| Compound | Space group | System | observed | Functional | Remark | Result |
|---|---|---|---|---|---|---|
| MnAuSb | I-4m2, no. 119 | - | - | LAK | - | enthalpy of formation -0.18 eV/atom |
| ordered CdS0.5Se0.5 | R-3m, no. 166 | - | - | MACE-MPA-0 (machine-learned potential) | - | Hill-averaged shear modulus G_H 28.10 GPa; VRH Young's modulus 73.48 GPa; elastic stiffness constant C11 99.29 GPa; elastic stiffness constant C12 44.39 GPa; elastic stiffness constant C13 46.11 GPa; elastic stiffness constant C33 100.2 GPa |
| NiCo2Fe3 | Cmmm, no. 65 | +1.5% biaxial strain in the (010) plane | - | GGA-PBE | - | electronic density of states near the Fermi level (within about 0.2 eV) 0.991 states/eV per atom; electron spin polarization in an energy window around E_F -71.46 %; highest spin moment of any atom 2.771 μB; average in-plane stress (tensile positive) 4.179 GPa |
| hcp zinc | - | -1% uniaxial strain along [0001] | unstrained Zn (hcp, P63/mmc): highest zone-centre phonon 4.57 THz, or 152 cm⁻¹ (80 K, Γ3+ mode) | PET-OMat-S (machine-learned potential) | without LO-TO splitting | highest optical phonon frequency at Γ 174 1/cm |
| K3DyV2O8 | P-3m1 | - | a = 5.902, c = 7.605 Å (293 K, diffraction) | PBE+U | - | lattice constant a 6.013 angstrom; c-axis lattice parameter 7.688 angstrom |
| Al6P3As2Sb | C2, no. 5 | +1.2% shear strain between [010] and [001] | - | MACE-MPA-0 (machine-learned potential) | - | energy relative to the unstrained structure 0.533 meV atom⁻¹; τ 0.624 GPa |
| ordered Hf0.5Zr0.5Cl4 | P2, no. 3 | +2% biaxial strain in the (100) plane, other dimensions held | - | PBE+D3(BJ) | - | nearest-neighbor distance averaged over all atoms 2.390 angstrom; minimum first-shell distance around Cl 2.321 angstrom; largest Cl–ligand distance in the first coordination shell 2.681 angstrom |
| AlInZn3O6 | R3m, no. 160 | -3% biaxial strain in the (0001) plane, other dimensions held | - | GGA-PBEsol | - | nearest-neighbor distance averaged over all atoms 1.919 angstrom; minimum first-shell distance around Zn 1.924 angstrom; largest Zn–ligand distance in the first coordination shell 1.943 angstrom |
| AlSb | F-43m | on the lattice of GaSb | AlSb (F-43m): smallest direct gap 2.22 eV (single crystal, 300 K, p-type, electroreflectance) | HSE06 hybrid DFT | - | theoretical minimum vertical band gap 2.065 eV |
| Ga6N5P | P-6m2 | - | - | PBE+D3(BJ) | doubtful: the gap is so narrow that the bands may be inverted | m_h* (harmonic average over directions) 0.313 m0 |
| ordered In0.75Al0.25N | C2/m, no. 12 | -1% uniaxial strain along [010] | - | GGA-PBE | - | energy relative to the unstrained structure 1.105 meV atom⁻¹; tension-positive uniaxial stress -2.844 GPa |
| Ti3VC2N2 | R-3m | +1.6% uniaxial strain along [0001] | - | GGA-PBE | - | theoretical band gap E_g 0.00 eV |
| V3Al3N8 | R-3m, no. 166 | -4.5% biaxial strain in the (0001) plane, other dimensions held | - | GGA-PBE | - | nearest-neighbor distance averaged over all atoms 1.830 angstrom; minimum first-shell distance around N 1.790 angstrom; largest N–ligand distance in the first coordination shell 1.966 angstrom |
| Au3In3N2Sb2 | P4mm | - | - | GGA-PBEsol | - | mean atomic volume 20.1 Å3/atom |
| Ga2NP | P-4m2, no. 115 | - | - | PET-MAD-S 1.6 (machine-learned potential) | without LO-TO splitting | highest optical phonon frequency at Γ 512 1/cm |
| V3B4 | Immm, no. 71 | +1.6% biaxial strain in the (001) plane | - | optB88-vdW | - | electronic density of states near the Fermi level (within about 0.2 eV) 0.447 states/eV per atom; energy relative to the unstrained structure 8.316 meV atom⁻¹; average in-plane stress (tensile positive) 9.601 GPa |